Calculated properties

## testibiopalladite (PdSbTe)
r2SCAN+rVV10 results
mean atomic volume: 23.8 Å^3/atom
experiment: volume = 23.27 Å³/atom (diffraction)

## Ca<sub>3</sub>Ga<sub>2</sub>Hf<sub>2</sub>SiO<sub>12</sub> in #142
hybrid DFT (HSE06) results
mean atomic volume: 12.4 Å^3/atom

## Sr3Ga2O6 in R3
DFT (r2SCAN) results
mean atomic volume: 16.3 Å^3/atom

## CuIn<sub>2</sub>AsS<sub>2</sub> in #119
hybrid DFT (HSE06) results
mean atomic volume: 23.8 Å^3/atom

## Ca<sub>7</sub>W<sub>4</sub>O<sub>19</sub> in #12
r2SCANh results
mean atomic volume: 12.0 Å^3/atom

## Bi<sub>3</sub>GaO<sub>6</sub> in #36
r2SCANh results
mean atomic volume: 15.4 Å^3/atom

## SmPdAl in #62
DFT (r2SCAN) results
mean atomic volume: 20.5 Å^3/atom

## AlTi<sub>2</sub>O<sub>5</sub> in #63
hybrid DFT (HSE06) results
mean atomic volume: 10.9 Å^3/atom

## Pd3Bi2S2 in I213
r2SCAN+rVV10 results
mean atomic volume: 20.7 Å^3/atom

## Ag<sub>2</sub>InAlSe<sub>2</sub>S<sub>2</sub> in #5
hybrid DFT (HSE06) results
mean atomic volume: 24.7 Å^3/atom

## HgCd<sub>4</sub>Te<sub>5</sub> in #160
hybrid DFT (HSE06) results
mean atomic volume: 35.4 Å^3/atom

## Ca2HgZnS4 in I-42m
r2SCAN+rVV10 results
mean atomic volume: 26.2 Å^3/atom

## Ag<sub>2</sub>TcCl<sub>6</sub> in #148
r2SCAN+rVV10 results
mean atomic volume: 22.4 Å^3/atom

## W<sub>2</sub>Si in #140
DFT (r2SCAN) results
mean atomic volume: 14.4 Å^3/atom

## Rb<sub>2</sub>AgPS<sub>4</sub> in #2
HSE06+D3 results
mean atomic volume: 27.0 Å^3/atom

## Sc<sub>2</sub>Sn<sub>2</sub>O<sub>7</sub> in #59
DFT (r2SCAN) results
mean atomic volume: 11.5 Å^3/atom

## Sr<sub>5</sub>V<sub>3</sub>O<sub>13</sub> in #176
DFT (r2SCAN) results
mean atomic volume: 15.5 Å^3/atom

## Ba<sub>2</sub>PdCu in #160
r2SCAN+rVV10 results
mean atomic volume: 36.1 Å^3/atom

## Ca4Cu in Cmcm
DFT-PBEsol results
mean atomic volume: 33.5 Å^3/atom

## PbAu<sub>3</sub>O<sub>6</sub> in #12
DFT (r2SCAN) results
mean atomic volume: 14.8 Å^3/atom

## gamma-PtBi<sub>2</sub>
rev-vdW-DF2 results
mean atomic volume: 26.4 Å^3/atom
experiment: PtBi2 (Pa-3): volume = 25.08 Å³/atom (diffraction)

## Sc<sub>3</sub>PdAl<sub>3</sub>Si<sub>2</sub> in #189
DFT (r2SCAN) results
mean atomic volume: 17.1 Å^3/atom

## DyCuGa<sub>3</sub> in #119
DFT (r2SCAN) results
mean atomic volume: 17.4 Å^3/atom

## half-Heusler YPdBi
DFT (r2SCAN) results
mean atomic volume: 25.0 Å^3/atom